Simulation summary

| compound | space group | system | method | remark | result | experiment |
|---|---|---|---|---|---|---|
| RuN2 | Pnnm, no. 58 | - | HSE | - | atomic volume 9 Å^3/atom | - |
| ferroelectric LiTaO3 | R3c, no. 161 | +3% uniaxial strain along [0001] | LDA | - | atomic volume 10 Å^3/atom | unstrained LiTaO3 (R3c): volume = 10.57 Å³/atom (293 K, diffraction) |
| CrRu2In | R-3m, no. 166 | - | GGA-PBEsol | not the ground state | DOS near EF (about ±0.4 eV) 1.015 states/eV per atom; largest local magnetic moment (spin contribution) 1.618 μ_B | - |
| Sn3Ge3Si2 | Pmm2 | - | GFN1-xTB (tight binding) | - | atomic volume 27 Å^3/atom | - |